Simulation summary

Compound; Symmetry; System; Functional; Result; measured
Hf3P2S3; P-62m; -; PBEsol; "length of lattice vector a 7.023 angstrom; unit-cell edge length c 3.499 angstrom; density ρ 7.707 g/cm3; mean nearest-neighbor separation 2.537 angstrom"; -
Tb4NiZn; F-43m; -; PBE; length of lattice vector a 13.34 angstrom; -
Se; P3121; -3% biaxial strain in the (0001) plane; PBE+D3(BJ); "length of lattice vector a 3.944 angstrom; unit-cell edge length c 5.220 angstrom; density ρ 5.595 g/cm3; mean nearest-neighbor separation 2.457 angstrom; shortest bond length from Se to its first coordination sphere 2.457 angstrom; d_max from Se to its first coordination shell 2.457 angstrom"; "unstrained Se (A8, P3121): a = 4.35, c = 4.96 Å; unstrained Se (hexagonal (metallic), P3121): density 4.79 g/cm³"
bcc iron; Im-3m; +1.5% biaxial strain in the (111) plane; PBEsol; "length of lattice vector a 2.804 angstrom; density ρ 8.412 g/cm3; mean nearest-neighbor separation 2.390 angstrom; shortest bond length from Fe to its first coordination sphere 2.390 angstrom; d_max from Fe to its first coordination shell 2.441 angstrom; perpendicular strain ε⊥ along the (111) normal -0.885 %"; unstrained Fe (Im-3m): a = 2.87 Å (approximate), density 7.9 g/cm³ (99.95% pure)
rubidium lead cadmium chloride (Rb2PbCdCl6); P4/mmm; -; PBEsol; "length of lattice vector a 5.449 angstrom; unit-cell edge length c 10.63 angstrom; density ρ 3.699 g/cm3; mean nearest-neighbor separation 2.830 angstrom"; -
strontium zirconium lead oxide (Sr2ZrPbO6); Pmm2; at 6 GPa; PBEsol; "length of lattice vector a 4.103 angstrom; lattice constant b 8.225 angstrom; unit-cell edge length c 4.179 angstrom; density ρ 6.708 g/cm3; mean nearest-neighbor separation 2.154 angstrom; avg. NN distance at the Pb site (6 neighbors) 2.089 angstrom"; -
PbSi4Ge5; I-4m2; -; r2SCAN; "length of lattice vector a 4.010 angstrom; unit-cell edge length c 28.69 angstrom; density ρ 4.914 g/cm3; mean nearest-neighbor separation 2.442 angstrom; shortest bond length from Si to its first coordination sphere 2.410 angstrom; d_max from Si to its first coordination shell 2.429 angstrom"; -
TaInPCl; -; two-dimensional structure; PBE; "length of lattice vector a 3.301 angstrom; mean nearest-neighbor separation 2.535 angstrom; z_max − z_min of the atomic positions 5.930 angstrom; shortest bond length from P to its first coordination sphere 2.463 angstrom; d_max from P to its first coordination shell 2.638 angstrom"; -
tetrairon nitride; Pm-3m; no spin; PBEsol; "length of lattice vector a 3.627 angstrom; density ρ 8.261 g/cm3; mean nearest-neighbor separation 1.964 angstrom"; "Fe4N (E2_1 cubic, Pm-3m): density 7212 kg/m³; Fe4N (Pm-3m): a = 3.79 Å (powder)"
ruthenium iridium nickel silicide (Ru2IrNiSi8); P2/m; -; r2SCAN; "length of lattice vector a 6.822 angstrom; lattice constant b 3.912 angstrom; unit-cell edge length c 6.911 angstrom; density ρ 6.471 g/cm3; mean nearest-neighbor separation 2.374 angstrom; cell angle beta (conventional cell) 109.4 deg"; -
Cu2MnGaSe4; I-4; -0.8% biaxial strain in the (001) plane; PBE; "length of lattice vector a 5.586 angstrom; unit-cell edge length c 11.49 angstrom; density ρ 5.257 g/cm3; mean nearest-neighbor separation 2.431 angstrom; shortest bond length from Cu to its first coordination sphere 2.419 angstrom; d_max from Cu to its first coordination shell 2.421 angstrom"; -
InGa5Al2Se8; P3m1; -; PBE+D3(BJ); "length of lattice vector a 3.790 angstrom; unit-cell edge length c 32.21 angstrom; density ρ 4.761 g/cm3; mean nearest-neighbor separation 2.490 angstrom"; -
LiHTa2O6; R3; -; PBE; "length of lattice vector a 4.900 angstrom; unit-cell edge length c 14.26 angstrom; density ρ 7.827 g/cm3; mean nearest-neighbor separation 1.774 angstrom; shortest bond length from H to its first coordination sphere 1.566 angstrom; d_max from H to its first coordination shell 1.566 angstrom"; -
Cs2MnAs2O7; Cc; -; PBE+U; "length of lattice vector a 7.985 angstrom; lattice constant b 13.72 angstrom; unit-cell edge length c 10.66 angstrom; cell angle beta (conventional cell) 110.9 deg"; -
HZO; P-4m2; +3.6% biaxial strain in the (001) plane; PBE; "length of lattice vector a 3.742 angstrom; unit-cell edge length c 5.198 angstrom; density ρ 7.614 g/cm3; mean nearest-neighbor separation 2.111 angstrom; shortest bond length from Zr to its first coordination sphere 2.114 angstrom; d_max from Zr to its first coordination shell 2.114 angstrom"; -
GaB5N5P; P3m1; -; r2SCAN+rVV10; "length of lattice vector a 2.606 angstrom; unit-cell edge length c 18.89 angstrom; density ρ 3.360 g/cm3; mean nearest-neighbor separation 1.625 angstrom"; -
TiNbAlC; P-3m1; -; PBE; "length of lattice vector a 3.092 angstrom; unit-cell edge length c 13.87 angstrom; density ρ 5.200 g/cm3; mean nearest-neighbor separation 2.332 angstrom; shortest bond length from Nb to its first coordination sphere 2.176 angstrom; d_max from Nb to its first coordination shell 2.176 angstrom"; -
hafnium niobium selenide (HfNbSe4); P2/m; at 1 GPa; r2SCAN+D3(BJ); "length of lattice vector a 6.093 angstrom; lattice constant b 3.584 angstrom; unit-cell edge length c 6.236 angstrom; density ρ 7.162 g/cm3; mean nearest-neighbor separation 2.611 angstrom; shortest bond length from Se to its first coordination sphere 2.604 angstrom"; -
wurtzite aluminum antimonide; -; -; PBE; "length of lattice vector a 4.386 angstrom; unit-cell edge length c 7.218 angstrom; density ρ 4.107 g/cm3; mean nearest-neighbor separation 2.690 angstrom"; AlSb (F-43m): density 4.26 g/cm³ (300 K)
bismuth nickel gallium oxide (Bi2Ni2Ga2O9); Pbam; -; PBE+U; "length of lattice vector a 7.909 angstrom; lattice constant b 8.545 angstrom; unit-cell edge length c 5.902 angstrom"; -
indium gallium nitride (InGa2N3); P3m1; -2% biaxial strain in the (0001) plane; PBEsol; "length of lattice vector a 3.226 angstrom; unit-cell edge length c 16.39 angstrom; density ρ 6.661 g/cm3; mean nearest-neighbor separation 1.959 angstrom; shortest bond length from Ga to its first coordination sphere 1.916 angstrom; d_max from Ga to its first coordination shell 1.970 angstrom"; -
Ge2SiN4; P2_1/m; +2% biaxial strain in the (001) plane; LDA; "length of lattice vector a 7.991 angstrom; lattice constant b 3.065 angstrom; unit-cell edge length c 7.811 angstrom; density ρ 4.619 g/cm3; mean nearest-neighbor separation 1.780 angstrom; shortest bond length from N to its first coordination sphere 1.724 angstrom"; -
Hf-Ti compound HfTi8; Amm2; +1% biaxial strain in the (001) plane; PBEsol; "length of lattice vector a 2.855 angstrom; lattice constant b 4.598 angstrom; unit-cell edge length c 23.52 angstrom; density ρ 6.037 g/cm3; mean nearest-neighbor separation 2.683 angstrom; shortest bond length from Hf to its first coordination sphere 2.680 angstrom"; -
sodium vanadium oxide (NaV6O15); Cm; -; PBE+U; "length of lattice vector a 15.87 angstrom; lattice constant b 3.663 angstrom; unit-cell edge length c 10.28 angstrom; cell angle beta (conventional cell) 110.8 deg"; -